Relaxed structures from a DFT study of interstitial Ar in Sb2Se3 (Pnma)

They can include metastable forms and reference structures, such as a clean host or a free molecule. Learned potentials proposed many of the starting structures, and made any amorphous part.

A periodic cell (ArSb24Se36), relaxed in r2SCAN+rVV10:
61
Lattice="0 0 -11.609 0 -11.9659 0 -12.0115 0 0" pbc="T T T"
Sb -4.14 -8.969 -11.389
Sb -4.218 -4.953 -11.229
Sb -4.225 -1.028 -11.249
Se -10.536 -5.028 -11.012
Se -10.538 -1.044 -11.009
Se -10.52 -9.015 -10.908
Se -6.482 -8.996 -10.315
Se -6.572 -5.024 -10.1
Se -6.576 -0.972 -10.107
Sb -11.831 -11.032 -9.712
Sb -11.827 -6.992 -9.707
Sb -11.738 -3.029 -9.687
Se -3.312 -10.958 -9.485
Se -3.332 -7.005 -9.473
Se -3.432 -2.987 -9.408
Se -9.749 -11.082 -8.07
Se -9.743 -6.875 -8.066
Se -9.588 -2.997 -8.079
Sb -5.373 -11.029 -7.882
Sb -5.404 -6.885 -7.872
Sb -5.624 -2.968 -7.857
Ar -7.631 -8.986 -7.464
Se -0.841 -8.962 -7.318
Se -0.771 -4.937 -7.254
Se -0.776 -1.02 -7.258
Se -4.396 -4.912 -6.453
Se -4.398 -8.957 -6.418
Se -4.398 -1.038 -6.439
Sb -10.516 -8.975 -6.268
Sb -10.372 -4.961 -6.273
Sb -10.376 -1.03 -6.281
Sb -1.82 -2.962 -5.366
Sb -1.852 -10.951 -5.334
Sb -1.854 -6.93 -5.338
Se -7.558 -3.034 -5.263
Se -7.575 -11.086 -5.15
Se -7.555 -6.927 -5.141
Se -11.453 -10.955 -4.323
Se -11.453 -6.977 -4.331
Se -11.463 -2.983 -4.275
Sb -6.394 -9.013 -3.874
Sb -6.388 -4.978 -3.842
Sb -6.409 -1.065 -3.847
Se -2.537 -8.951 -3.522
Se -2.569 -4.975 -3.514
Se -2.571 -0.964 -3.514
Se -8.542 -8.986 -2.253
Se -8.524 -4.957 -2.231
Se -8.535 -1.062 -2.228
Sb -0.317 -8.935 -2.051
Sb -0.355 -4.931 -2.035
Sb -0.353 -0.975 -2.047
Se -5.34 -11.004 -1.58
Se -5.33 -6.963 -1.574
Se -5.357 -3.002 -1.454
Se -1.517 -10.921 -0.698
Se -1.52 -6.944 -0.688
Se -1.549 -2.95 -0.657
Sb -7.699 -10.964 -0.453
Sb -7.693 -7.024 -0.459
Sb -7.753 -3.011 -0.419

A periodic cell (ArSb24Se36, charge +2), relaxed in r2SCAN+rVV10 with forces of up to 0.11 eV/Å left:
61
Lattice="0 0 -11.609 0 -11.9659 0 -12.0115 0 0" pbc="T T T"
Se -0.925 -9.559 -11.396
Sb -4.181 -4.952 -11.23
Sb -4.171 -8.981 -11.096
Sb -4.376 -1.042 -11.07
Se -10.495 -0.873 -10.96
Ar -9.882 -8.805 -10.873
Se -10.456 -4.955 -10.912
Se -6.548 -4.998 -10.165
Se -6.559 -8.977 -10.089
Se -6.747 -1.027 -10.016
Sb -11.635 -2.925 -9.724
Se -3.337 -6.977 -9.404
Se -3.385 -2.995 -9.367
Se -3.46 -11.007 -9.317
Sb -11.951 -11.177 -9.179
Sb -11.793 -6.711 -9.202
Se -9.564 -10.877 -8.117
Se -9.465 -6.937 -8.057
Se -9.442 -2.895 -8.114
Sb -5.643 -10.926 -7.779
Sb -5.518 -6.964 -7.789
Sb -5.568 -2.974 -7.788
Se -0.56 -4.948 -7.374
Se -0.613 -8.933 -7.281
Se -0.602 -1.025 -7.227
Se -4.383 -8.95 -6.421
Se -4.355 -4.962 -6.421
Se -4.444 -0.963 -6.423
Sb -10.1 -4.806 -6.295
Sb -10.211 -8.952 -6.22
Sb -10.189 -0.964 -6.214
Sb -1.705 -10.939 -5.274
Se -7.467 -7.007 -5.253
Sb -1.736 -6.848 -5.295
Se -7.525 -11.018 -5.233
Se -7.498 -3.065 -5.249
Sb -1.789 -2.894 -5.202
Se -11.281 -2.927 -4.456
Se -11.293 -6.864 -4.377
Se -11.288 -10.928 -4.333
Sb -6.328 -9.019 -3.885
Sb -6.287 -5.018 -3.883
Sb -6.337 -1.024 -3.861
Se -2.368 -8.928 -3.466
Se -2.331 -4.879 -3.468
Se -2.387 -0.981 -3.485
Se -8.483 -8.971 -2.31
Se -8.46 -5.017 -2.294
Se -8.532 -1.036 -2.289
Sb -0.068 -8.597 -2.241
Sb -0.036 -4.772 -1.911
Sb -0.052 -0.981 -1.783
Se -5.322 -11.021 -1.598
Se -5.179 -6.982 -1.599
Se -5.328 -2.992 -1.51
Se -1.275 -6.749 -0.796
Se -1.894 -11.533 -0.596
Sb -7.665 -11.017 -0.56
Se -1.41 -2.934 -0.632
Sb -7.519 -6.964 -0.529
Sb -7.719 -3.05 -0.466

A periodic cell (ArSb24Se36, charge -2), relaxed in r2SCAN+rVV10 with forces of up to 0.10 eV/Å left:
61
Lattice="0 0 -11.609 0 -11.9659 0 -12.0115 0 0" pbc="T T T"
Sb -4.18 -8.94 -11.473
Sb -4.259 -5.034 -11.272
Se -10.316 -0.998 -11.256
Se -10.419 -5.102 -11.161
Sb -4.166 -1.042 -11.218
Se -10.38 -8.928 -10.956
Se -6.504 -9.035 -10.348
Se -6.603 -5.05 -10.105
Se -6.563 -1.012 -10.146
Sb -11.704 -6.963 -9.905
Sb -11.913 -2.556 -9.861
Sb -11.958 -11.454 -9.785
Se -3.312 -10.982 -9.49
Se -3.365 -7.033 -9.491
Se -3.435 -3.025 -9.426
Se -9.693 -2.862 -8.064
Se -9.874 -11.166 -8.047
Se -9.732 -6.778 -8.011
Sb -5.374 -11.049 -7.886
Sb -5.443 -6.912 -7.888
Sb -5.629 -2.997 -7.871
Ar -7.715 -9.052 -7.536
Se -0.928 -8.929 -7.238
Se -0.855 -4.868 -7.166
Se -0.851 -0.998 -6.948
Se -4.388 -4.949 -6.484
Se -4.369 -1.068 -6.463
Se -4.392 -8.975 -6.442
Sb -10.587 -8.889 -6.286
Sb -10.417 -4.85 -6.332
Sb -10.364 -1.003 -6.198
Sb -1.88 -10.885 -5.251
Sb -1.856 -6.877 -5.28
Se -7.487 -3.091 -5.266
Se -7.505 -11.11 -5.169
Se -7.499 -6.976 -5.171
Sb -1.872 -2.959 -5.239
Se -11.436 -6.946 -4.31
Se -11.474 -10.868 -4.218
Se -11.514 -2.992 -4.123
Sb -6.342 -9.024 -3.864
Sb -6.32 -1.105 -3.891
Sb -6.314 -5.043 -3.826
Se -2.525 -8.881 -3.408
Se -2.569 -4.995 -3.38
Se -2.624 -0.915 -3.428
Se -8.537 -9.024 -2.3
Se -8.501 -4.998 -2.292
Se -8.464 -1.09 -2.305
Sb -0.33 -0.937 -2.115
Sb -0.255 -8.915 -1.976
Sb -0.269 -4.956 -1.957
Se -5.306 -11.032 -1.608
Se -5.366 -6.996 -1.568
Se -5.323 -3.03 -1.495
Se -1.496 -10.925 -0.667
Se -1.509 -6.954 -0.599
Se -1.503 -2.884 -0.633
Sb -7.666 -11.002 -0.485
Sb -7.728 -3.045 -0.478
Sb -7.908 -7.069 -0.444

A periodic cell (ArSb24Se36, charge +1, atomic moments summing to 0.5 μB), relaxed in r2SCAN+rVV10 with forces of up to 0.12 eV/Å left:
61
Lattice="0 0 -11.609 0 -11.9659 0 -12.0115 0 0" pbc="T T T"
Se -0.916 -9.48 -11.282
Sb -4.166 -4.989 -11.232
Sb -4.154 -9.025 -11.066
Se -10.361 -4.95 -11.063
Sb -4.381 -1.066 -11.088
Ar -9.804 -8.897 -10.884
Se -10.419 -0.922 -10.918
Se -6.538 -5.02 -10.169
Se -6.557 -9.004 -10.079
Se -6.745 -1.068 -10.018
Sb -11.597 -3.006 -9.799
Sb -11.868 -6.66 -9.486
Se -3.351 -7.006 -9.381
Se -3.393 -3.026 -9.372
Se -3.503 -11.02 -9.272
Sb -11.896 -11.212 -9.237
Se -9.515 -10.863 -8.098
Se -9.574 -6.829 -8.135
Se -9.465 -2.95 -8.081
Sb -5.694 -10.939 -7.763
Sb -5.549 -6.987 -7.805
Sb -5.568 -2.991 -7.787
Se -0.638 -8.85 -7.332
Se -0.602 -1.007 -7.251
Se -0.662 -4.911 -7.149
Se -4.416 -8.97 -6.421
Se -4.361 -4.996 -6.431
Se -4.445 -0.984 -6.428
Sb -10.246 -8.89 -6.329
Sb -10.181 -4.832 -6.302
Sb -10.212 -0.947 -6.207
Sb -1.701 -10.834 -5.287
Sb -1.717 -6.739 -5.311
Se -7.514 -11.047 -5.195
Se -7.477 -7.041 -5.241
Se -7.48 -3.072 -5.238
Sb -1.771 -2.827 -5.201
Se -11.262 -10.87 -4.401
Se -11.298 -2.821 -4.358
Se -11.319 -6.874 -4.294
Sb -6.299 -9.039 -3.883
Sb -6.261 -5.053 -3.919
Sb -6.303 -1.057 -3.86
Se -2.386 -4.807 -3.472
Se -2.385 -0.848 -3.475
Se -2.412 -8.978 -3.399
Se -8.454 -9.002 -2.303
Se -8.426 -5.026 -2.313
Se -8.509 -1.075 -2.295
Sb -0.116 -8.626 -2.226
Sb -0.044 -4.752 -2.028
Sb -0.117 -0.878 -1.842
Se -5.289 -11.048 -1.57
Se -5.175 -7.011 -1.597
Se -5.289 -3.018 -1.492
Se -1.303 -6.707 -0.835
Se -1.372 -2.895 -0.667
Sb -7.65 -11.064 -0.567
Sb -7.521 -6.978 -0.545
Sb -7.701 -3.084 -0.458
Se -1.796 -11.623 -0.221

A periodic cell (ArSb24Se36, charge +2), relaxed in r2SCAN+rVV10 with forces of up to 0.16 eV/Å left:
61
Lattice="0 0 -11.609 0 -11.9659 0 -12.0115 0 0" pbc="T T T"
Sb -4.222 -9.073 -11.182
Sb -4.255 -5.042 -11.163
Sb -4.283 -1.099 -11.11
Se -10.563 -8.734 -10.975
Se -10.622 -4.866 -11.021
Se -10.691 -0.908 -10.95
Sb -0.132 -6.813 -10.15
Se -6.569 -9.069 -10.11
Se -6.586 -5.109 -10.068
Se -6.67 -1.103 -10.058
Sb -11.897 -10.749 -9.755
Sb -11.908 -2.899 -9.627
Se -3.393 -7.098 -9.355
Se -3.452 -11.051 -9.343
Se -3.475 -3.067 -9.309
Se -9.407 -11.243 -8.698
Ar -9.087 -6.28 -8.369
Se -9.625 -2.904 -8.056
Sb -5.561 -7.051 -7.818
Sb -5.652 -3.06 -7.751
Sb -5.637 -11.007 -7.75
Se -8.571 -9.347 -7.562
Se -0.699 -0.767 -7.409
Se -0.636 -4.866 -7.216
Se -0.32 -8.763 -7.077
Sb -10.256 -0.818 -6.559
Se -4.439 -9.052 -6.382
Se -4.472 -5.056 -6.391
Se -4.479 -1.102 -6.359
Sb -10.388 -4.581 -5.956
Sb -10.212 -8.803 -5.509
Sb -1.729 -10.628 -5.421
Sb -1.779 -6.701 -5.384
Sb -1.816 -2.685 -5.448
Se -7.532 -7.12 -5.223
Se -7.575 -3.126 -5.173
Se -7.49 -11.201 -5.129
Se -11.334 -2.68 -4.402
Se -11.412 -10.886 -4.152
Se -11.504 -6.637 -4.06
Sb -6.365 -9.121 -3.819
Sb -6.415 -5.114 -3.814
Sb -6.319 -1.171 -3.781
Se -2.568 -4.706 -3.609
Se -2.511 -0.812 -3.599
Se -2.525 -8.804 -3.546
Se -8.542 -9.072 -2.232
Se -8.576 -5.089 -2.225
Se -8.53 -1.13 -2.194
Sb -0.298 -8.879 -2.116
Sb -0.393 -4.682 -2.065
Sb -0.447 -0.879 -1.886
Se -5.351 -11.081 -1.499
Se -5.342 -7.073 -1.511
Se -5.363 -3.128 -1.417
Se -1.605 -6.755 -0.804
Se -1.562 -10.788 -0.647
Sb -7.712 -7.082 -0.453
Se -1.698 -2.782 -0.548
Sb -7.715 -11.108 -0.437
Sb -7.749 -3.095 -0.404

A periodic cell (ArSb24Se36, charge +2), relaxed in r2SCAN+rVV10 with forces of up to 0.13 eV/Å left:
61
Lattice="0 0 -11.609 0 -11.9659 0 -12.0115 0 0" pbc="T T T"
Sb -4.359 -8.488 -11.46
Se -10.495 -9.151 -10.952
Se -10.507 -5.196 -10.989
Se -10.444 -1.191 -10.988
Sb -4.243 -4.722 -10.928
Se -6.253 -0.743 -10.395
Se -6.633 -8.768 -10.198
Se -6.681 -4.669 -10.021
Se -2.537 -1.175 -9.882
Sb -11.676 -3.152 -9.673
Sb -11.617 -11.164 -9.573
Sb -11.714 -7.169 -9.623
Se -3.582 -6.776 -9.359
Ar -3.167 -10.152 -9.015
Se -3.314 -3.12 -8.81
Se -9.481 -11.146 -7.99
Se -9.564 -7.109 -8.037
Se -9.544 -3.125 -8.016
Sb -5.842 -6.727 -7.793
Sb -5.781 -2.649 -7.725
Sb -6.152 -10.654 -7.276
Se -0.644 -9.107 -7.284
Se -0.714 -5.108 -7.267
Se -0.631 -1.117 -7.218
Se -4.638 -4.751 -6.458
Se -4.545 -0.574 -6.476
Se -4.648 -8.693 -6.369
Sb -10.329 -5.152 -6.252
Sb -10.323 -9.097 -6.194
Sb -10.274 -1.165 -6.181
Sb -1.796 -7.1 -5.355
Sb -1.739 -3.153 -5.356
Sb -1.738 -11.092 -5.316
Se -7.724 -6.772 -5.246
Se -7.589 -2.78 -5.218
Se -7.646 -10.733 -5.032
Se -11.422 -7.14 -4.327
Se -11.387 -11.074 -4.227
Se -11.404 -3.123 -4.236
Sb -6.543 -4.81 -3.889
Sb -6.462 -8.636 -3.747
Sb -6.377 -0.879 -3.716
Se -2.548 -5.124 -3.563
Se -2.573 -9.078 -3.524
Se -2.53 -1.103 -3.52
Se -8.61 -8.664 -2.162
Se -8.608 -4.754 -2.201
Se -8.559 -0.776 -2.247
Sb -0.422 -9.044 -1.975
Sb -0.355 -5.121 -2.021
Sb -0.346 -1.1 -1.975
Se -5.458 -10.556 -1.728
Se -5.422 -2.921 -1.719
Se -5.332 -6.619 -1.441
Se -1.587 -7.054 -0.581
Se -1.488 -3.16 -0.647
Se -1.528 -11.039 -0.543
Sb -7.722 -10.669 -0.37
Sb -7.814 -6.659 -0.376
Sb -7.711 -2.632 -0.395
Sb -4.144 -0.794 -0.419

A periodic cell (ArSb24Se36), relaxed in r2SCAN+rVV10 with forces of up to 0.10 eV/Å left:
61
Lattice="0 0 -11.609 0 -11.9659 0 -12.0115 0 0" pbc="T T T"
Sb -4.303 -8.901 -11.162
Sb -4.302 -4.974 -11.17
Sb -4.241 -0.956 -11.199
Se -10.485 -9.038 -10.985
Se -10.487 -5.064 -10.955
Se -10.444 -1.071 -11.003
Se -6.63 -0.97 -10.158
Se -6.669 -8.981 -10.048
Se -6.66 -4.928 -10.04
Sb -11.63 -11.054 -9.625
Sb -11.682 -7.05 -9.601
Sb -11.644 -3.039 -9.604
Se -3.463 -10.971 -9.391
Se -3.453 -6.95 -9.371
Se -3.449 -2.921 -9.395
Se -9.41 -11.004 -8.158
Se -9.41 -3.065 -8.154
Se -9.456 -7.045 -8.14
Sb -5.599 -10.961 -7.78
Sb -5.574 -2.909 -7.775
Sb -5.599 -6.92 -7.728
Se -0.501 -1.036 -7.393
Se -0.538 -9.014 -7.327
Se -0.532 -5.041 -7.345
Se -4.438 -8.999 -6.476
Se -4.416 -4.861 -6.457
Se -4.427 -0.937 -6.364
Sb -10.137 -9.072 -6.313
Sb -10.131 -5.05 -6.331
Sb -10.141 -1.069 -6.31
Sb -1.611 -11.057 -5.391
Sb -1.474 -7.039 -5.413
Sb -1.591 -3.002 -5.386
Se -7.592 -11.025 -5.181
Se -7.596 -6.982 -5.208
Se -7.586 -2.94 -5.191
Se -11.208 -11.06 -4.415
Se -11.145 -7.036 -4.359
Se -11.189 -2.994 -4.417
Ar -4.335 -6.963 -4.09
Sb -6.588 -9.056 -3.755
Sb -6.372 -1.005 -3.766
Sb -6.618 -4.913 -3.741
Se -2.251 -9.132 -3.618
Se -2.218 -4.886 -3.606
Se -2.391 -1.039 -3.584
Se -8.66 -8.938 -2.151
Se -8.559 -0.987 -2.224
Se -8.68 -4.978 -2.137
Sb -0.175 -8.996 -1.966
Sb -0.251 -0.989 -1.965
Sb -0.155 -4.958 -1.949
Se -5.416 -10.919 -1.523
Se -5.408 -2.994 -1.519
Se -5.527 -6.944 -1.293
Se -1.49 -6.971 -0.77
Se -1.465 -10.96 -0.652
Se -1.452 -2.981 -0.65
Sb -7.772 -10.983 -0.397
Sb -7.763 -2.947 -0.383
Sb -7.863 -6.973 -0.21

A periodic cell (ArSb24Se36, charge +2), relaxed in r2SCAN+rVV10 with forces of up to 0.14 eV/Å left:
61
Lattice="0 0 -11.609 0 -11.9659 0 -12.0115 0 0" pbc="T T T"
Se -1.004 -5.576 -11.442
Sb -4.208 -1.037 -11.242
Sb -4.364 -9.084 -11.099
Sb -4.213 -5.056 -11.099
Se -10.562 -8.815 -10.98
Ar -9.935 -4.913 -10.894
Se -10.467 -0.949 -10.927
Se -6.575 -1.085 -10.177
Se -6.599 -5.065 -10.078
Se -6.746 -9.072 -10.044
Sb -11.652 -10.884 -9.731
Se -3.406 -11.051 -9.383
Se -3.358 -3.058 -9.418
Se -3.456 -7.088 -9.34
Sb -11.97 -7.165 -9.167
Sb -11.797 -2.72 -9.219
Se -9.459 -10.836 -8.131
Se -9.576 -6.874 -8.114
Se -9.469 -2.952 -8.09
Sb -5.589 -11.019 -7.811
Sb -5.639 -7.011 -7.797
Sb -5.538 -3.05 -7.808
Se -0.578 -0.947 -7.413
Se -0.625 -4.923 -7.284
Se -0.612 -8.982 -7.246
Se -4.456 -9.024 -6.438
Se -4.393 -5.03 -6.434
Se -4.385 -1.041 -6.433
Sb -10.121 -0.765 -6.312
Sb -10.2 -8.89 -6.215
Sb -10.211 -4.91 -6.236
Se -7.527 -11.123 -5.26
Sb -1.706 -6.93 -5.292
Se -7.482 -3.095 -5.267
Sb -1.744 -2.841 -5.304
Sb -1.814 -10.898 -5.239
Se -7.531 -7.102 -5.246
Se -11.299 -10.9 -4.495
Se -11.298 -2.856 -4.392
Se -11.299 -6.929 -4.332
Sb -6.365 -9.074 -3.859
Sb -6.344 -5.098 -3.888
Sb -6.305 -1.102 -3.9
Se -2.419 -8.978 -3.525
Se -2.364 -4.91 -3.492
Se -2.346 -0.88 -3.479
Se -8.554 -9.089 -2.292
Se -8.504 -5.057 -2.32
Se -8.483 -1.102 -2.307
Sb -0.078 -4.583 -2.235
Sb -0.039 -0.751 -1.895
Sb -0.116 -8.962 -1.827
Se -5.354 -7.112 -1.607
Se -5.217 -3.075 -1.608
Se -5.343 -11.045 -1.523
Se -1.98 -7.472 -0.806
Se -1.287 -2.731 -0.807
Se -1.447 -10.908 -0.628
Sb -7.693 -7.115 -0.553
Sb -7.562 -3.051 -0.554
Sb -7.73 -11.109 -0.469

A periodic cell (ArSb24Se36, charge +2), relaxed in r2SCAN+rVV10 with forces of up to 0.12 eV/Å left:
61
Lattice="0 0 -11.609 0 -11.9659 0 -12.0115 0 0" pbc="T T T"
Se -0.972 -9.511 -11.421
Sb -4.179 -4.985 -11.215
Sb -4.174 -9.032 -11.078
Sb -4.389 -1.08 -11.086
Se -10.428 -0.876 -10.953
Ar -9.896 -8.768 -10.878
Se -10.464 -4.945 -10.919
Se -6.547 -5.033 -10.153
Se -6.569 -9.01 -10.065
Se -6.749 -1.06 -10.022
Sb -11.638 -2.906 -9.758
Se -3.335 -7.008 -9.396
Se -3.384 -3.025 -9.367
Sb -11.9 -11.18 -9.262
Se -3.471 -11.033 -9.295
Sb -11.805 -6.671 -9.196
Se -9.534 -10.842 -8.112
Se -9.471 -6.9 -8.054
Se -9.45 -2.87 -8.117
Sb -5.659 -10.951 -7.772
Sb -5.52 -6.994 -7.803
Sb -5.563 -3.003 -7.789
Se -0.571 -4.903 -7.366
Se -0.616 -8.884 -7.264
Se -0.599 -0.977 -7.269
Se -4.394 -8.98 -6.416
Se -4.362 -4.995 -6.416
Se -4.445 -0.996 -6.417
Sb -10.101 -4.759 -6.296
Sb -10.211 -8.919 -6.228
Sb -10.191 -0.915 -6.244
Sb -1.709 -10.881 -5.314
Sb -1.727 -6.804 -5.326
Se -7.519 -11.05 -5.216
Se -7.466 -7.043 -5.243
Se -7.501 -3.094 -5.246
Sb -1.797 -2.817 -5.199
Se -11.291 -2.875 -4.453
Se -11.298 -6.833 -4.368
Se -11.299 -10.895 -4.342
Sb -6.315 -9.046 -3.875
Sb -6.284 -5.051 -3.894
Sb -6.338 -1.055 -3.856
Se -2.388 -8.91 -3.493
Se -2.342 -4.83 -3.484
Se -2.386 -0.909 -3.472
Se -8.475 -8.998 -2.304
Sb -0.094 -8.587 -2.271
Se -8.46 -5.042 -2.293
Se -8.527 -1.064 -2.273
Sb -0.051 -4.766 -1.958
Sb -0.067 -0.944 -1.838
Se -5.304 -11.06 -1.575
Se -5.174 -7.012 -1.602
Se -5.322 -3.018 -1.488
Se -1.299 -6.734 -0.813
Se -1.392 -2.906 -0.648
Sb -7.658 -11.038 -0.545
Sb -7.515 -6.987 -0.545
Sb -7.72 -3.084 -0.454
Se -1.81 -11.646 -0.341

A periodic cell (ArSb48Se72), relaxed in r2SCAN+rVV10:
121
Lattice="0 11.9659 11.609 0 11.9659 -11.609 -12.0115 0 11.609" pbc="T T T"
Se -0.747 10.916 -7.259
Se -0.846 14.957 -7.315
Sb -1.766 8.934 -5.345
Sb -1.844 12.929 -5.339
Sb -6.379 10.945 -3.847
Se -2.546 6.925 -3.529
Se -2.553 10.931 -3.525
Se -2.567 14.957 -3.524
Se -8.518 10.971 -2.241
Sb -0.337 2.988 -1.98
Sb -0.358 6.963 -1.998
Sb -0.346 10.934 -2.008
Sb -0.341 14.953 -2.035
Sb -0.346 18.972 -2.003
Se -5.362 8.986 -1.466
Se -5.312 12.939 -1.547
Se -5.31 16.968 -1.541
Se -1.565 4.966 -0.651
Se -1.485 12.947 -0.657
Se -1.486 16.962 -0.654
Se -1.537 8.962 -0.635
Se -1.537 20.948 -0.635
Sb -7.748 8.994 -0.42
Sb -7.68 12.98 -0.437
Sb -4.133 14.959 0.231
Sb -4.269 6.97 0.427
Sb -4.209 10.924 0.397
Sb -4.209 18.993 0.405
Se -10.531 10.989 0.615
Se -6.458 14.951 1.328
Se -6.646 6.976 1.497
Se -6.57 10.998 1.505
Se -6.571 18.908 1.51
Sb -11.821 12.936 1.947
Se -3.287 12.956 2.139
Se -3.295 16.95 2.143
Se -3.507 4.974 2.246
Se -3.46 8.948 2.232
Se -3.459 20.966 2.235
Se -9.507 8.988 3.548
Se -9.718 12.864 3.553
Se -9.717 17.048 3.554
Sb -5.338 12.889 3.747
Sb -5.682 4.988 3.805
Sb -5.636 8.974 3.796
Sb -5.348 17.027 3.755
Sb -5.637 20.944 3.798
Ar -7.599 14.952 4.187
Se -0.638 10.975 4.307
Se -0.618 14.955 4.297
Se -0.639 18.938 4.305
Se -0.746 7.029 4.35
Se -4.51 2.991 5.178
Se -4.484 6.968 5.162
Se -4.367 10.894 5.186
Se -4.321 14.954 5.185
Se -4.366 19.017 5.186
Se -4.485 22.945 5.163
Sb -10.348 10.947 5.348
Sb -10.27 6.98 5.357
Sb -10.518 14.957 5.364
Sb -10.347 18.967 5.35
Sb -1.843 5.023 6.268
Sb -1.765 9.013 6.264
Sb -1.727 12.977 6.26
Sb -1.727 16.935 6.259
Se -7.556 0.991 6.434
Se -7.555 4.986 6.433
Se -7.541 8.984 6.405
Se -7.539 20.92 6.404
Se -7.533 12.869 6.491
Se -7.527 17.032 6.49
Se -11.345 4.973 7.3
Se -11.399 8.928 7.33
Se -11.452 12.959 7.291
Se -11.45 16.954 7.29
Sb -6.36 2.985 7.777
Sb -6.378 6.99 7.762
Sb -6.357 10.941 7.823
Sb -6.38 14.946 7.781
Sb -6.355 18.958 7.824
Se -2.552 7.016 8.085
Se -2.545 11.019 8.079
Se -2.496 14.957 8.063
Se -8.521 2.986 9.374
Se -8.515 6.966 9.372
Se -8.523 10.911 9.386
Se -8.544 14.951 9.352
Se -8.523 18.989 9.383
Sb -0.358 10.98 9.614
Se -5.361 8.955 10.147
Se -5.386 12.959 10.108
Se -5.386 16.948 10.106
Se -1.567 12.98 10.959
Sb -7.681 4.949 11.172
Sb -7.746 8.938 11.193
Sb -7.765 12.951 11.165
Sb -7.765 16.947 11.162
Sb -4.27 10.98 12.037
Sb -4.279 14.959 12.041
Se -10.529 6.96 12.224
Se -10.478 10.948 12.229
Se -10.466 14.957 12.228
Se -10.477 18.965 12.229
Se -10.535 2.99 12.331
Se -6.646 10.967 13.109
Se -6.666 14.954 13.092
Sb -11.819 5.015 13.553
Sb -11.675 8.977 13.585
Sb -11.636 12.963 13.594
Sb -11.638 16.954 13.594
Sb -11.676 20.94 13.586
Se -3.509 12.974 13.856
Se -9.508 8.958 15.158
Se -9.467 12.948 15.157
Se -9.467 16.963 15.156
Sb -5.684 12.966 15.415
Sb -10.269 10.966 16.967
Sb -10.255 14.957 16.964
Se -11.398 9.02 18.941
Se -11.346 12.974 18.91

A periodic cell (ArSb48Se72, charge +2), relaxed in r2SCAN+rVV10:
121
Lattice="0 11.9659 11.609 0 11.9659 -11.609 -12.0115 0 11.609" pbc="T T T"
Se -0.677 11.178 -7.27
Se -0.668 15.116 -7.278
Sb -1.827 9.191 -5.363
Sb -1.772 13.161 -5.359
Sb -6.317 10.946 -3.797
Se -2.616 7.22 -3.52
Se -2.547 11.128 -3.535
Se -2.547 15.155 -3.547
Se -8.509 10.943 -2.226
Sb -0.285 15.061 -2.229
Sb -0.347 19.215 -2.133
Sb -0.363 3.148 -1.938
Sb -0.44 7.17 -1.931
Sb -0.429 11.145 -1.877
Se -5.382 12.98 -1.499
Se -5.349 8.978 -1.421
Se -1.58 17.178 -0.774
Se -1.572 5.136 -0.619
Se -1.514 13.196 -0.628
Se -1.573 21.093 -0.635
Se -1.648 9.204 -0.525
Sb -7.742 8.994 -0.413
Sb -7.759 12.958 -0.445
Sb -4.224 7.028 0.432
Sb -4.308 14.972 0.441
Sb -4.326 18.972 0.428
Sb -4.285 10.981 0.473
Se -10.508 11.098 0.662
Sb -0.092 17.178 1.444
Se -6.566 6.997 1.522
Se -6.678 11.013 1.527
Se -6.682 14.987 1.493
Sb -11.722 13.126 1.933
Se -3.422 4.988 2.244
Se -3.507 16.987 2.233
Se -3.498 20.96 2.235
Se -3.487 9.028 2.286
Se -3.484 13.023 2.26
Ar -9.062 5.777 3.261
Se -9.495 13.175 3.493
Se -9.505 17.083 3.532
Se -9.569 9.191 3.622
Sb -5.575 5.001 3.785
Sb -5.666 9.005 3.82
Sb -5.642 13.009 3.844
Sb -5.66 16.99 3.833
Sb -5.657 20.981 3.828
Se -0.627 11.167 4.238
Se -0.664 7.12 4.301
Se -0.628 19.109 4.418
Se -0.343 15.201 4.547
Se -4.461 2.992 5.207
Se -4.482 7.011 5.191
Se -4.492 11.003 5.201
Sb -10.244 11.258 5.249
Se -4.456 15.008 5.197
Se -4.475 18.979 5.179
Se -4.459 22.932 5.195
Sb -10.272 15.151 5.341
Sb -10.273 19.094 5.331
Sb -10.399 7.446 5.687
Sb -1.767 5.205 6.159
Sb -1.762 9.257 6.202
Sb -1.715 13.271 6.192
Sb -1.782 17.201 6.302
Se -7.555 4.996 6.4
Se -7.577 9.017 6.433
Se -7.547 13.017 6.433
Se -7.55 16.99 6.416
Se -7.554 20.967 6.41
Se -7.491 0.914 6.461
Se -11.397 9.24 7.329
Se -11.409 17.134 7.286
Se -11.42 13.16 7.388
Se -11.499 5.349 7.581
Sb -6.381 2.992 7.78
Sb -6.427 7.003 7.802
Sb -6.395 11.011 7.809
Sb -6.363 14.995 7.799
Sb -6.384 18.976 7.773
Se -2.527 7.205 7.995
Se -2.504 11.177 8.022
Se -2.525 15.106 8.068
Se -8.562 2.999 9.343
Se -8.59 7.01 9.363
Se -8.568 11.027 9.37
Se -8.532 15.008 9.373
Se -8.538 18.981 9.369
Sb -0.386 11.11 9.66
Se -5.405 5.013 10.089
Se -5.406 8.995 10.092
Se -5.359 12.994 10.08
Se -5.323 17.001 10.103
Se -1.545 13.096 11.009
Sb -7.704 16.98 11.148
Sb -7.773 4.994 11.165
Sb -7.779 9.007 11.158
Sb -7.716 12.984 11.17
Sb -4.254 10.978 12.038
Sb -4.199 14.976 12.021
Se -10.503 3.142 12.227
Se -10.535 7.129 12.245
Se -10.602 11.11 12.224
Se -10.558 19.136 12.215
Se -10.489 15.263 12.307
Se -6.699 7.004 13.098
Se -6.633 10.987 13.081
Se -6.565 14.987 13.071
Sb -11.741 13.206 13.521
Sb -11.706 5.136 13.591
Sb -11.798 9.114 13.557
Sb -11.746 21.114 13.609
Se -3.461 12.974 13.846
Se -9.322 12.692 14.669
Se -9.522 9.066 15.088
Sb -5.627 13.003 15.43
Se -8.614 14.695 15.631
Sb -10.237 11.007 16.836
Sb -10.25 15.144 17.733
Se -11.355 9.169 18.84
Se -11.381 13.008 18.992
